Compound & Space group & System & Functional & Remark & Result & lab value \\
\hline
InSc$_{2}$BN$_{4}$ & #156 & - & PBE & - & hole effective mass m$_{h}$* harmonically averaged over directions 0.616 mₑ & - \\
ordered InGa$_{0.5}$Al$_{0.5}$O$_{3}$ & #8 & - & HSE06@PBE & - & calculated smallest direct gap 3.467 eV & - \\
CoNi & #123 & - & PBEsol & - & density of states N(E) averaged over approximately E$_{F}$ ± 0.2 eV 1.187 states/eV per atom; spin polarization near the Fermi level -72.52 %; largest single-site spin moment (m$_{max}$) 1.642 μB & CoNi (alloy, Fm-3m): ordered moment 1.8 μB (for Co, neutron diffuse scattering) \\
ordered Ga$_{0.4}$Al$_{0.6}$Sb$_{0.2}$As$_{0.8}$ & #119 & - & PBEsol & - & volume 24.1 Å3/atom & - \\
Pd$_{3}$Pb$_{2}$S$_{2}$ & #166 & uniaxially strained by +1% along [11$\bar{2}$0] & PBEsol & - & a-axis lattice constant 5.932 angstrom; unit cell dimension c 13.79 angstrom; density ρ 9.384 g/cc; average distance from each atom to its closest neighbor 2.499 angstrom; minimum first-shell distance around Pd 2.331 angstrom; longest Pd bond length in the first coordination shell 2.333 angstrom & unstrained Pd3Pb2S2 (laflammeite, monoclinic): density 9.41 g/cm³ (natural mineral, calculated from X-ray cell) \\
LiSbTe$_{2}$ & #166 & - & PET-OMat-S (machine-learned potential) & without LO-TO splitting & ω$_{max}$(Γ) 212 cm⁻¹ & - \\
MnFeCoNi & #38 & - & PBE & - & E$_{f}$ 0.00 eV per atom & - \\
Tl-2201 (Tl-2201) & #139 & +1.5% (100) biaxial strain & PBE & - & volume 16.8 Å3/atom & unstrained Tl2Ba2CuO6 (Cmce): volume 15.87 Å³/atom (diffraction) \\
gamma-CuBr & F-43m & - & GFN1-xTB (tight binding) & - & volume 24.5 Å3/atom & volume 23.09 Å³/atom (diffraction) \\
germanium monosulfide & - & nanosheet, isotropic in-plane strain of -0.75% & r2SCAN & - & electron affinity χ 3.30 eV & - \\
antifluorite Li2Te & Fm-3m & - & HSE06@PBE & - & calculated band gap 3.15 eV & - \\
ordered Mg$_{0.375}$Zn$_{0.625}$O & #156 & P3m1 chemical order, 12% hetero-pairs & HSE03 & - & calculated band gap 2.62 eV & - \\
Th$_{2}$Cu & #140 & - & PBEsol & - & bulk modulus B$_{0}$ 82 GPa & - \\
ordered In$_{0.5}$Ga$_{0.5}$S$_{0.5}$Se$_{0.5}$ & #156 & - & vdW-DF-cx & doubtful: it includes the strain energy of another functional's geometry & E$_{f}$ -0.62 eV per atom & - \\
InAl3N4 & Cm & -3% uniaxial strain along [010] & r2SCAN & - & electron band mass 0.26 mₑ & - \\
ordered Ga$_{0.5}$Al$_{0.5}$P & #160 & +1% (11$\bar{2}$0) biaxial strain & PBE & - & hole effective mass m$_{h}$* harmonically averaged over directions 0.289 mₑ; strain-induced change in total energy 2.125 meV/atom; ⟨σ$_{∥}$⟩ (tension positive) 1.697 GPa & - \\